Computed values

With HSE06 hybrid DFT, we obtain for Sr3MoN4 (No. 15) a calculated least direct gap of 3.04 eV, a density of 4.60 g/cm³ and an energy above competing phases of -67 meV/atom.
With r2SCAN meta-GGA, we obtain for Cd5Te4S (I-4) a formation energy of -0.61 eV per atom.
Calculations on CoTi6N4 (No. 63) with r2SCAN+rVV10 (remark: the magnetic order is undecided) yield a largest atomic moment of 0.69 μB, a magnetisation of 0.06 T, a size of the spin polarisation at Fermi level of 5 % and a lead of parallel spins over the best other order of 1 meV per magnetic atom.
Calculations on Cd3MnTe4 (No. 121) with HSE06 hybrid DFT yield a calculated least direct gap of 1.89 eV.
With DD-RSH-CAM with spin-orbit coupling, we obtain for MgSnSb2 (No. 122) a calculated excess of the least direct gap over the band gap by DD-RSH-CAM of 0.00 eV.
Calculations on chalcopyrite CdSiAs2 with r2SCAN, Reuss's bound at 300 K yield a Reuss bulk modulus at 300 K by r2SCAN of 66.4 GPa.
With r2SCAN meta-GGA, we obtain for ordered Hg0.8Zn0.2S (No. 160) a magnetic moment of 0.00 μB per atom.
Calculations on AgCu2PS4 (No. 82) with HSE06 hybrid DFT yield a calculated least direct gap of 2.18 eV.
When ZnSiAs2 (I-42d) is measured, the band gap is 1.7 eV. With GW (G0W0 from r2SCAN), we obtain for chalcopyrite ZnSiAs2 (No. 122) (start: r²SCAN) a calculated band gap of 1.91 eV.
Calculations on SrSn3S4 (No. 123) with r2SCAN+rVV10 yield a calculated band gap of 0.00 eV.
With r2SCAN, with independent particles, we obtain for Heusler Co2TiAl (No. 225) a film's extinction coefficient k at 365 nm of 3.45 and a film's refractive index n at 365 nm of 3.51.
Calculations on ScTcSn4 (No. 140) with r2SCAN, from the optical spectrum yield a plasma energy of the free electrons of 2.53 eV.
With Boltzmann equation in the hybrid HSE06, we obtain for LaSnF7 (No. 14) a share of the lattice thermal conductivity that is tunnelling between modes at 300 K by the Boltzmann equation in HSE06 of 23.21 %, a ratio of the best direction's lattice thermal conductivity to the worst's at 300 K by the Boltzmann equation in HSE06 of 1.17, a lattice thermal conductivity in its worst direction at 300 K by the Boltzmann equation in HSE06 of 1.61 W/(m K), a mean width of the phonons, as a share of their frequency, at 300 K by the Boltzmann equation in HSE06 of 3.58 % and a mean lattice thermal conductivity in HSE06 at 300 K of 1.78 W/(m K).
With r2SCAN meta-GGA, we obtain for the (01-15) surface of Zr5Al2C3 (R-3m) a surface energy of 1.94 J/m².
Calculations on 4H-SiC (No. 186) with r2SCAN meta-GGA yield a magnetic moment of 0.00 μB per atom.
With an optimally tuned hybrid (PBE-based), we obtain for AcN (No. 186) a tuned share of exact exchange at short range of 12.7 % and a spread of the Wannier function that it's tuned on of 2.80 Å².
Calculations on Ba2LaNi3O7 (No. 47) with r2SCAN meta-GGA (remark: the magnetic order is undecided) yield a largest atomic moment of 1.44 μB, a magnetisation of 0.10 T, a size of the spin polarisation at Fermi level of 26 % and a lead of parallel spins over the best other order of -11 meV per magnetic atom.
Calculations on MgCd2ZnTe4 (No. 82) with Boltzmann equation in the hybrid HSE06 yield a share of the lattice thermal conductivity that is tunnelling between modes at 300 K by the Boltzmann equation in HSE06 of 1.30 %, a ratio of the best direction's lattice thermal conductivity to the worst's at 300 K by the Boltzmann equation in HSE06 of 1.04, a lattice thermal conductivity in its worst direction at 300 K by the Boltzmann equation in HSE06 of 5.24 W/(m K), a mean width of the phonons, as a share of their frequency, at 300 K by the Boltzmann equation in HSE06 of 1.22 % and a mean lattice thermal conductivity in HSE06 at 300 K of 5.4 W/(m K).
With r2SCAN+rVV10, we obtain for Hf3GeN (No. 63) a formation energy of -1.27 eV per atom.
In the lab, SrBiS2F (P4/nmm) shows a volume of 22.98 Å³/atom (300 K, diffraction). Calculations on SrBiS2F (P4/nmm) with r2SCAN+rVV10 yield a volume of 22.6 Å³ per atom.
With G0W0 from r2SCAN, we obtain for SrBi2 (No. 63) (start: r²SCAN) a lifetime of electrons at 2 eV by G0W0 of 8.2 fs, an inelastic mean free path of electrons at 2 eV by G0W0 of 5.9 nm, a lifetime of holes at 2 eV by G0W0 of 5.7 fs, an inelastic mean free path of holes at 2 eV by G0W0 of 2.8 nm and an inelastic mean free path of electrons at 5 eV by G0W0 of 1.3 nm.
Calculations on Ba3SnN (No. 14) with HSE06 hybrid DFT yield a calculated band gap of 0.27 eV.
Calculations on O3-type NaCrO2 with r2SCAN+U yield a magnetic moment of 0.00 μB per atom.
Calculations on BaCoO2 (No. 152) with r2SCAN meta-GGA yield a shear modulus of 31 GPa and a Young's modulus of 83 GPa.
With perturbation theory (r2SCAN), we obtain for FeSi4P4 (No. 1) an electronic permittivity, as AMSET was given it of 14.7.
Calculations on InV3O8 (No. 1) with Boltzmann equation in the hybrid HSE06 yield a share of the lattice thermal conductivity that is tunnelling between modes at 300 K by the Boltzmann equation in HSE06 of 12.05 % and a mean width of the phonons, as a share of their frequency, at 300 K by the Boltzmann equation in HSE06 of 2.81 %.
Calculations on Li2C2 (No. 71) with Meep, on r2SCAN with the gap of HSE06 yield a wire-grid extinction ratio at 248 nm of 2.1 dB and a wire-grid transmittance at 248 nm of 92 %.
Calculations on SrNb6O16 (No. 8) with G0W0 from r2SCAN (with r2SCAN's spin-orbit coupling added) yield a calculated least direct gap by G0W0 with spin-orbit coupling of 4.66 eV and a calculated excess of the least direct gap over the band gap by G0W0 with spin-orbit coupling of 0.63 eV.
With r2SCAN+rVV10, we obtain for Nb2CAs MAX phase a shear modulus of 134 GPa and a Young's modulus of 333 GPa.
Calculations on chalcopyrite MgSnP2 with r2SCAN's bands fitted to HSE06's (with spin-orbit coupling) yield a band gap of the bands used, in HSE06 with spin-orbit coupling of 2.14 eV.
Experimentally, PbNb2O6 (R3m) has a density of 6.48 g/cm³ (changbaiite). With r2SCAN meta-GGA, we obtain for rhombohedral PbNb2O6 (R3m) a density of 6.55 g/cm³, an energy above competing phases of 7 meV/atom and a cohesive energy of 6.24 eV/atom.
Calculations on the Mg3Te2Se(100) surface (No. 36) with r2SCAN+rVV10 yield a surface energy of 0.46 J/m².